First-principles data

Within isotropic Eliashberg theory in r2SCAN, Sc2RuSi2 (C2/m) is found to have a T_c from the isotropic Eliashberg equations using r2SCAN with any SOC correction applied of 0.5 K.
CsNaF2 (Cmcm) was studied in r2SCAN+rVV10, where its bulk modulus K equals 32 GPa.
Ba4TiSn3Si12O36 (P312) was studied in HSE06, where its theoretical band gap including spin-orbit coupling equals 5.30 eV.
MgTi2O4 (P4_1) was studied in r2SCAN+U, where its maximum magnetic moment on an individual atom equals 0.67 Bohr magnetons, its saturation magnetization equals 0.00 T and its energetic preference for ferromagnetism over the lowest-lying alternative ordering equals -3 meV per magnetic atom.
Within r2SCAN+rVV10, Li2PdO2 (Immm) is found to have a r2SCAN-BTE κ_l ∥ a at 300 K of 40.34 W/m-K, a lattice thermal conductivity along the b axis at 300 K (BTE, r2SCAN) of 14.45 W/m-K, a κ_L,c(300 K) from DFT (r2SCAN) + phonon BTE of 17.67 W/m-K, a MFP below which phonons contribute 50% of κ_lat at 300 K (r²SCAN, BTE) of 45.8 nm, an isotropic average of the lattice thermal conductivity tensor at 300 K without isotopic disorder (phonon Boltzmann equation, r2SCAN meta-GGA) of 25.18 W/m-K and a Γ_4ph/Γ_total of heat-carrying phonons at 300 K (r2SCAN, BTE) of 8.1 %.
The (211) surface plane of Ta3Si2 (P4/mbm) was studied in r2SCAN, where its workfunction equals 4.2 eV.
The (0001) surface of InTaSe2 (P-6m2) was studied in r2SCAN+rVV10, where its γ_surf equals 0.4 J/m^2.
YPt2B2C (I4/mmm) was studied in r2SCAN, where its charge-current spin polarization P_j (majority spin positive) equals 0.00 %, its min. plasma freq. over all directions equals 4.98 eV, its ħω_p (largest principal component) equals 5.16 eV, its ρλ figure of merit equals 12.7 10⁻¹⁶ Ω m², its ρλ along the best axis equals 12.7 10⁻¹⁶ Ω m² and its resistivity–mean free path product along the least favorable axis equals 12.8 10⁻¹⁶ Ω m².
Within r2SCAN, La2NiZn (Amm2) is found to have a bulk modulus K of 42 GPa.
Within r2SCAN, ZnAl2 (P-3m1) is found to have a bulk modulus K of 91 GPa.
Ruddlesden-Popper Ba2PbO4 (I4/mmm) was studied in HSE06, where its static dielectric constant equals 30.
Pt2InGa (Pmmn) was studied in r2SCAN, where its ΔH_f equals -0.7 eV/atom.
zircon-type LuVO4 (I41/amd) was studied in HSE06, where its theoretical direct band gap equals 4.59 eV, its ρ_calc equals 6.26 g/cm3 and its energy relative to the most stable decomposition products equals -195 meV atom⁻¹. Experimentally, it has a band gap of 3.8 eV (single crystal) and a density of 6.23 g/cm³ (zircon type).
Within r2SCAN, the (170) surface plane of Hf2Zn3 (Cmcm) is found to have a γ_surf of 1.7 J/m^2.
Within r2SCAN, Y2Al (Pnma) is found to have a shear modulus μ of 31 GPa and a Young's modulus of 79 GPa.
Li4CuGa3 (P-4m2) was studied in anisotropic Eliashberg theory in r2SCAN, where its anisotropic Eliashberg T_c (r2SCAN, with any spin-orbit correction) equals 0.0 K.
Within r2SCAN, SrZrGe2O7 (C2) (temperature: 300) is found to have a highest principal lattice thermal conductivity (LTC) at 300 K from an r2SCAN phonon BTE calculation of 3.10 W/m-K, an isotropic average of the lattice thermal conductivity tensor at 300 K without isotopic disorder (phonon Boltzmann equation, r2SCAN meta-GGA) of 2.48 W/m-K, a Γ_4ph/Γ_total of heat-carrying phonons at 300 K (r2SCAN, BTE) of 21.2 %, a MFP below which phonons contribute 50% of κ_lat at 300 K (r²SCAN, BTE) of 5.1 nm, a r2SCAN-BTE κ_l ∥ a at 300 K of 2.67 W/m-K and a lattice thermal conductivity along the b axis at 300 K (BTE, r2SCAN) of 1.82 W/m-K.
ZrNbC2 (R-3m) was studied in PBEsol, where its intrinsic resistivity at 300 K equals 19 μΩ·cm. Experimentally, Zr0.5Nb0.5C (alloy, Fm-3m) has a resistivity of 68 μΩ cm (before irradiation).
Within r2SCAN, V3Fe3C (Fd-3m) is found to have a net spin moment of 0.7 μ_B/atom.
Within HSE06, ScCrVSe4 (Cm) is found to have a theoretical E_g of 1.4 eV.
MgIn2N2 (R-3m) was studied in r2SCAN, where its ρ_calc equals 6.43 g/cm3, its energy relative to the most stable decomposition products equals 12 meV atom⁻¹ and its E_coh per atom equals 3.57 eV/atom.
Sm2O3 (C2/m) was studied in r2SCAN, where its bulk modulus K equals 143 GPa. When Sm2O3 (C2/m) is measured, the bulk modulus is 153 GPa (powder, pressure-volume equation of state).
BeSnAsP (Cc) was studied in r2SCAN, where its bulk modulus K equals 73 GPa.
SrAlTaO5 (C2/c) was studied in r2SCAN+rVV10, where its net spin moment equals 0.0 μ_B/atom.